Computed values

formula	symmetry	case	functional	remark	result	experiment
Ruddlesden-Popper Sr2ZrO4	I4/mmm	-	RPBE	-	hole mass (harmonic mean over directions) 1.554 m_e	-
wurtzite aluminum antimonide	P6_3mc	-	revPBE	without LO-TO splitting	highest zone-center phonon 308 cm⁻¹	AlSb (F-43m): highest zone-centre phonon 319 cm⁻¹ (infrared reststrahlen reflectivity)
ZnSnO3	C2/m	-	MACE-MPA-0 (machine-learned potential)	-	shear modulus (Hill average) 46.15 GPa; Young's modulus (Hill average) 122.8 GPa; Poisson's ratio (Hill average) 0.331; longitudinal speed of sound in a polycrystal 5.498 km/s; transverse speed of sound in a polycrystal 2.764 km/s; elastic Debye temperature 394.9 K	-
germanium monotelluride	-	2D form, biaxial strain ε∥ = +1%	PBEsol	-	ionization energy 4.20 eV	-